Computed values

Task: estimate the r²SCAN result for the Mg-Cu-Ga compound Mg5CuGa4 [P4/mmm].
Answer: permittivity at 633 nm (ε1) -26 and permittivity at 633 nm (ε2) 11

Task: estimate the r²SCAN result for the V-Cr-Fe compound V3CrFe2 [Cmmm].
Answer: site moments (Cr) 1.82 μB

Task: estimate the r²SCAN result for the Ti-V-Rh compound TiV2Rh9 [P4/mmm].
Answer: plasma frequency 5.30 eV, rms Fermi velocity 5.16 ×10⁵ m/s, resistivity times mean free path 9.54 ×10⁻¹⁶ Ω m², lowest plasma frequency 5.02 eV, highest plasma frequency 5.44 eV and resistivity times mean free path along best axis 8.88 ×10⁻¹⁶ Ω m²

Task: estimate the r²SCAN result for Li2(OH)I [Pnma].
Answer: quadrupole coupling size (O) 7.73 MHz, highest NQR line (O) 2.32 MHz, field gradient Vzz (H) 4.27 ×10²¹ V/m², field gradient's asymmetry (H) 0.00, quadrupole coupling size (H) 0.295 MHz and highest NQR line (H) 0.221 MHz

Task: estimate the r2SCAN+rVV10 result for Y4GaTe2Se [P2/m].
Answer: interband ε2 (3 eV) 6.2 and interband ε2 (5 eV) 8.6

Q: What does r²SCAN give for the calcium aluminum phosphide Ca3Al2P4 [C2/c]?
A: The electron density of states mass is 1.0 m_e, the effective density of conduction states at 300 K is 2.6e+19 per cm³, the distance to the next conduction band is 0.14 eV, the hole mass is 0.44 m_e, the hole density of states mass is 0.52 m_e and the effective density of valence states at 300 K is 9.3e+18 per cm³.

Q: What does r²SCAN give for the niobium aluminum telluride Nb6AlTe [Pm-3]?
A: The states at the Fermi level is 1.27 per eV per atom.

Q: What does r²SCAN give for the Ta-Nb-Mo-Rh compound TaNbMoRh [P4mm]?
A: The quadrupole coupling size (Nb) is 10.7 MHz, the highest NQR line (Nb) is 1.79 MHz, the field gradient Vzz (Mo) is 5.55 ×10²¹ V/m², the field gradient's asymmetry (Mo) is 0.00, the quadrupole coupling size (Mo) is 2.95 MHz and the highest NQR line (Mo) is 0.886 MHz.

In experiments on CuCl2 (C2/m), the volume is 21.92 Å³/atom (diffraction).
Task: estimate the r2SCAN+U+rVV10 result for tolbachite (cupric chloride) [C2/m].
Answer: volume 21.1 Å³/atom

Q: What does r2SCAN with spin–orbit coupling give for Sb3O6TeCl [Cm]?
A: The valence spin splitting is 0.00 meV and the conduction spin splitting is 260 meV.

Q: What does r2SCAN shifted to the HSE06 gap give for the rubidium nickel hydride Rb3NiH5 [P4/mbm]?
A: The refractive index at 589 nm (across c) is 1.75 and the refractive index at 589 nm (along c) is 1.74.

Q: What does HSE06 give for the cesium potassium silver fluoride CsKAgF6 [C2]?
A: The theoretical least direct gap is 2.20 eV.